{"compound": "NiAl", "space_group": "R-3m, No. 166", "method": "SevenNet-0 (machine-learned potential)", "cell volume per atom [Å³/atom]": 12.5, "lab value": "NiAl (Pm-3m): volume 11.96 Å³/atom (diffraction)"}
{"compound": "LaAuAl", "space_group": "P-6m2, No. 187", "method": "HSE", "remark": "doubtful: it includes the strain energy of another functional's geometry", "formation energy [eV/atom]": -0.77}
{"compound": "PtPd15", "space_group": "P-6m2, No. 187", "method": "LAK", "cell volume per atom [Å³/atom]": 16.4}
{"compound": "HfPd5", "space_group": "Cmmm, No. 65", "method": "HSE", "D(E) averaged from about 0.2 eV below to about 0.2 eV above E_F [states/eV per atom]": 0.208}